Simulation summary

Hf₂SnPtSe₈ (space group P2/m), -1.2% [100] uniaxial strain by rVV10 -> min. optical phonon freq. at Γ (imag. as negative) -61.52 cm-1
cubic zirconium(IV) oxide by PBEsol (remark: without LO-TO splitting) -> top zone-centre optical mode 566 cm-1 [expt.: ZrO2 (monoclinic, P21/c): highest zone-centre phonon = 753 cm⁻¹ (powder, Raman spectroscopy)]
ScIn₂N₃ (space group Imm2) by r²SCAN -> unit cell dimension a 3.520 Å, b lattice parameter 10.52 Å, lattice constant c 4.946 Å, volumetric mass density 5.740 g/cm3, ⟨d_NN⟩ 2.125 Å
HfNbCSn (space group P63mc) by LDA -> D(E) averaged from about 0.2 eV below to about 0.2 eV above E_F 0.509 states/eV per atom
K₂HSeI (space group P2₁/m) by HSE06 -> calculated band gap 4.13 eV
LaRh2Si2N (space group I4/mmm), +3% biaxial strain in the (100) plane by PET-OMAD-S (machine-learned potential) -> volume 15.9 Å^3/atom
LiAl₂TaO₆ (space group Pnnm) by LDA -> average electron effective mass 1.45 mₑ
V5Pd (space group Cmmm), -0.75% uniaxial strain along [001] by MEAM (force field) (remark: doubtful: it relaxed to a cell whose proportions differ from the given one's by over 8%) -> volume 14.1 Å^3/atom
GaAl₃As₄ (space group P-4m2) by sX-LDA -> calculated band gap 1.80 eV [expt.: Ga0.25Al0.75As (alloy, F-43m): band gap = 2.0 eV (300 K, indirect, Schottky barrier photoresponse)]
Rb₂Sb₂STe₃ (space group P1) by r²SCAN -> formation enthalpy -0.67 eV per atom
zinc aluminum sulfide (space group P-42m) by HSE06+BSE -> BSE refractive index at 589 nm 2.445
InGa5As6 (space group P3m1) by PET-OMat-S+D3(BJ) (machine-learned potential) -> bulk modulus 63 GPa
Ti₂InC (space group P6₃/mmc), -0.75% [0001] uniaxial strain by PBEsol -> min. optical phonon freq. at Γ (imag. as negative) 69.05 cm-1
CsIrS2 (space group P63/mmc) by TPSS -> calculated minimum vertical band gap 1.408 eV
MgZn₂SeTe₂ (space group Imm2) by r²SCAN -> volumetric mass density 4.836 g/cm3, ⟨d_NN⟩ 2.548 Å, unit cell dimension a 4.304 Å, b lattice parameter 12.83 Å, lattice constant c 6.086 Å, average Mg-site bond length (4 nearest neighbors) 2.691 Å
MgHgZnS₃ (space group P3m1) by HLE17 -> m_h* (harmonic average over directions) 0.589 mₑ
hafnium titanate (space group I4₁md), +1.2% [001] uniaxial strain by PBEsol -> calculated minimum vertical band gap 2.529 eV
TiNb₂ (space group I4/mmm) by PET-MAD-S 1.6 (machine-learned potential) -> formation enthalpy 0.05 eV per atom
HgMg3Te3Se (space group Pm) by PBEsol -> m_h* (harmonic average over directions) 0.240 mₑ, Voigt–Reuss–Hill shear modulus 12.68 GPa, isotropic Young's modulus in the Voigt–Reuss–Hill (VRH) scheme 34.32 GPa, largest normal-mode wavenumber at the simulation cell's Brillouin-zone center 289.5 cm-1, energy relative to the composition-weighted average of HgMg₃Te₄ and HgMg₃Se₄ in their Amm2 forms 13.54 meV per atom, ν_VRH 0.353
ruthenium monosilicide (space group Pnma), in the PtSi lattice by LDA -> D(E) averaged from about 0.2 eV below to about 0.2 eV above E_F 0.902 states/eV per atom
HgZn₃Se₄ (space group Amm2) by PET-OMAD-S (machine-learned potential) -> volume 23.9 Å^3/atom
Y₃O (space group P6₃22), in the Sc₃O lattice by LDA -> D(E) averaged from about 0.2 eV below to about 0.2 eV above E_F 1.015 states/eV per atom
TiIrAs (space group F-43m), in the TiCoAs lattice by HSE06 -> calculated minimum vertical band gap 2.870 eV
calcium metatantalate (space group C2/m) by HSE06 -> calculated minimum vertical band gap 5.869 eV